Computed values

compound	symmetry	case	method	remark	result	experiment
Au8Sn	#139	Al_Sn, substitution level 1/8	r²SCAN	-	a-axis length 8.949 angstrom; c 4.051 angstrom; mean dopant–neighbour distance over the 12 closest atoms 2.870 angstrom; relative change in volume per atom -0.504 %	-
RbP2H3O6	#2	-	r²SCAN	-	a-axis length 7.270 angstrom; b-axis lattice constant 7.348 angstrom; c 7.617 angstrom	-
Sr2Ni4AlGe3	#115	-	r²SCAN	-	a-axis length 4.142 angstrom; c 10.09 angstrom	-
BiS2	C2/m	Te substituting for S (site 4 of 4), 1 in 24	HISS	-	theoretical widest DOS gap near the Fermi level EF 1.874 eV; theoretical HOMO-LUMO gap 1.874 eV	BiS2 (monoclinic high-pressure phase, C2/m): band gap = 1.1 eV (powder, UV-Vis-NIR spectroscopy)
In2GaAl4P7	Cm	neutral Ga-on-Al antisite (site 3 of 4), 28-atom cell	HSE	-	theoretical widest DOS gap near the Fermi level EF 2.158 eV; theoretical HOMO-LUMO gap 2.158 eV	-
ordered KLi2Sb0.5As0.5	#25	-	HSE	-	orientationally averaged effective hole mass (harmonic average) 0.381 m0; enthalpy of mixing ΔH_mix from the Pmmn end members KLi2As and KLi2Sb 7.430 meV per atom	-
Cu2ZnGeTe4	I-4	Ga substituting for Zn, 1 in 4	HSE	-	theoretical widest DOS gap near the Fermi level EF 0.344 eV; theoretical HOMO-LUMO gap 0.000 eV	-
SrMg4AgZn2	R-3m	-	MS-B86bl	-	mean density of states in a window of roughly ±0.4 eV centred on EF 0.408 states/eV per atom	-
Pt4AuSn	#11	Al_Pt (next to 1 Au, 10 Pt and 1 Sn), substitution level 1/16	r²SCAN	-	energy of substitution -2.01 eV	-
(100) Pt4Zn3Ga surface	#139	6.0 Å thick film	r²SCAN	-	mean density of states in a window of roughly ±0.2 eV centred on EF 0.367 states/eV per atom	-
Sc2HfIr3	#123	-	r²SCAN	-	a-axis length 3.139 angstrom; c 10.34 angstrom; calculated density 13.78 g/cc; ⟨dNN⟩ 2.784 angstrom; shortest interatomic contact 2.783 angstrom	-
Y2GaSi2	#71	-	PET-OMAD-S (machine-learned potential)	-	ΔEf -0.78 eV per atom	-
(100) ZnO surface	#62	14.2 Å thick film	LDA	-	EA 5.17 eV	ZnO (wurtzite, P63mc): electron affinity = 4.35 eV
RuPt4Pd	P4/mmm	(110) surface, 3.9 Å film	HSE	doubtful: it includes the strain energy of another functional's geometry	specific surface energy 2.13 J m-2	-
TaWAl6	Cmmm	-	PET-OMAD-S (machine-learned potential)	-	atomic volume 15.1 Å³/atom	-
TaW4	#87	-	HSE	-	theoretical energy gap 0.00 eV	-
W2MoReS8	#44	neutral Re_W, 24-atom host supercell	rVV10	doubtful: the cell may not be fully relaxed	mean density of states in a window of roughly ±0.4 eV centred on EF 0.432 states/eV per atom	-
CoPt3	#221	Be_Co, substitution level 1/8	r²SCAN	-	a-axis length 3.863 angstrom; mean dopant–neighbour distance over the 12 closest atoms 2.715 angstrom; relative change in volume per atom -0.550 %	-
(11-20) RbLuO2 surface	#194	6.8 Å thick film	BEEF-vdW	-	valence band maximum below the vacuum level 3.23 eV	-
(010) ordered Cd0.5Hg0.5S0.25Te0.75 surface	#8	6.7 Å thick film	PET-OMAD-S (machine-learned potential)	-	specific surface energy 0.22 J m-2	-
(100) zircon-type YbVO4 surface	-	10.5 Å thick film	GGA-PBEsol	4f levels left out	valence band maximum below the vacuum level 7.39 eV	-
Al3VO6	#8	-	r²SCAN	-	electron effective mass 2.09 m0	-
SnSi2Ge3	#4	Nb_Sn, substitution level 1/4	SevenNet-l3i5 (machine-learned potential)	-	energy of substitution 2.38 eV	-
Ti2Ru3Al	P4/mmm	(101) surface, 8.6 Å film	LDA	-	mean density of states in a window of roughly ±0.2 eV centred on EF 0.501 states/eV per atom	-